At the DFT-r2SCAN level, TaVC2 in P-3m1 shows an elastic Debye temperature of 646.0 K. According to DFT-PBEsol, TaCo2Al in P4/mmm has an elastic Debye temperature of 437.1 K. According to DFT-r2SCAN, AlB2-type VB2 has an elastic Debye temperature of 1164 K. In the lab, it shows a Debye temperature of 880 K. According to DFT-PBEsol, Al2Cu in P-3m1, #164 has an elastic Debye temperature of 480.2 K. When Al2Cu (I4/mcm) is measured, the Debye temperature is 402 K (single crystal, from elastic constants, pulse-echo-overlap elastic constants at 4.2 K). According to DFT-PBEsol, MoSiC2 in P-4m2, #115 has an elastic Debye temperature of 522.3 K. According to DFT-r2SCAN, HfRuN in P3m1, #156 has an elastic Debye temperature of 315.9 K. According to DFT-PBEsol, hcp Cd has an elastic Debye temperature of 132.0 K. As measured, it has a Debye temperature of 209 K (calorimetric, low-temperature limit). According to DFT-PBEsol, GeC in R-3m, #166 has an elastic Debye temperature of 686.7 K.